First-principles data

compound & space group & case & experiment & theory & V/N [A^3/atom] \\
\hline
hexagonal NbSSe & P$\bar{6}$m2, No. 187 & +1.5% uniaxial strain along [1-100] & - & PBE+D3(BJ) & 20.0 \\
orthorhombic Lu$_{4}$GdPd$_{2}$In$_{4}$ & Pbam, No. 55 & - & - & PBE+U & 23.8 \\
tetragonal CdSnO$_{2}$ & P4mm, No. 99 & - & - & r2SCAN+rVV10 & 16.6 \\
alpha′-Ag$_{3}$In & - & +0.8% biaxial strain in the (111) plane & unstrained Ag3In (Pm-3m): volume 17.79 Å³/atom (diffraction) & PET-OMAD-S (machine-learned potential) & 17.9 \\
cubic Mg$_{3}$CTe & Pm$\bar{3}$m, No. 221 & +1.2% biaxial strain in the (001) plane & - & GGA-PBEsol & 18.0 \\
tetragonal Ba$_{2}$NbSnO$_{6}$ & P4/mmm, No. 123 & - & - & GGA-PBE & 15.0 \\
ZrVS4 & P-6m2 & - & - & vdW-DF & 22.0 \\
trigonal InGaN$_{2}$ & P3m1, No. 156 & at 6 GPa & - & GFN1-xTB (tight binding) & 14.1 \\
rock-salt BaS & Fm$\bar{3}$m, No. 225 & +1% uniaxial strain along [110] & unstrained BaS (Fm-3m): volume 32.58 Å³/atom (diffraction) & PW91 & 33.7 \\
antifluorite Rb$_{2}$S & Fm$\bar{3}$m, No. 225 & - & volume 37.31 Å³/atom (diffraction) & GGA-PBE & 40.1 \\
trigonal InAlPAs & P3m1, No. 156 & - & - & SevenNet-0+D3(BJ) (machine-learned potential) & 24.1 \\
tetragonal YScSn & I4/mmm, No. 139 & - & - & GGA-PBE & 26.7 \\
monoclinic TiCoGeSi$_{3}$ & C2, No. 5 & - & - & SevenNet-l3i5 (machine-learned potential) & 13.6 \\
tetragonal ScAlN$_{2}$ & P4/mmm, No. 123 & - & - & GGA-PBE & 10.2 \\
Ga2AlP2As & P3m1 & +1% uniaxial strain along [1-100] & - & GGA-PBEsol & 21.1 \\
orthorhombic CoNiCu & Imm2, No. 44 & - & - & EAM (force field) & 11.3 \\